Computed values

1. Ag2Cu3In in P3m1, Ni substituting for Ag (site 3 of 4), 1 in 16: PBEsol cell length a 2.849 Å, cell length c 25.74 Å, average bond length at the dopant site (12 nearest neighbors) 2.746 Å, change in average atomic volume -0.750 %
2. ordered Hg₀.₂₅Zn₀.₇₅S₀.₆₂₅Se₀.₃₇₅ in R3m, no. 160, Te replacing Se (TeSe) (site 1 of 3), substitution level 1/9: r2SCAN cell length a 3.969 Å, cell length c 79.05 Å, average bond length at the dopant site (4 nearest neighbors) 2.581 Å, change in average atomic volume 1.076 %
3. VRh in P4/mmm, no. 123: r2SCAN cell length a 2.715 Å, cell length c 3.634 Å [experiment: a = 2.749, c = 3.595 Å (diffraction)]
4. TiIr₂Ga in P4/mmm, no. 123, vanadium replacing Ti, substitution level 1/8: r2SCAN cell length a 4.089 Å, cell length c 3.429 Å, average bond length at the dopant site (12 nearest neighbors) 2.745 Å, change in average atomic volume -0.236 %
5. pyrochlore In₂Si₂O₇, Pt replacing In (PtIn), substitution level 1/8: HSE06 cell length a 9.414 Å, average bond length at the dopant site (2 nearest neighbors) 1.973 Å, change in average atomic volume 0.022 %
6. CsPbF₃ in R3c, no. 161: r2SCAN cell length a 6.895 Å, cell length c 16.06 Å [experiment: a = 6.85, c = 16.12 Å (diffraction)]
7. La₃Cu₃Bi₄ in I-43d, no. 220, As replacing Bi (AsBi), substitution level 1/16: r2SCAN cell length a 10.05 Å, average bond length at the dopant site (3 nearest neighbors) 2.614 Å, change in average atomic volume -1.059 %
8. CaWO4 in C2/c: r2SCAN cell length a 7.434 Å, length of lattice vector b 11.36 Å, cell length c 5.258 Å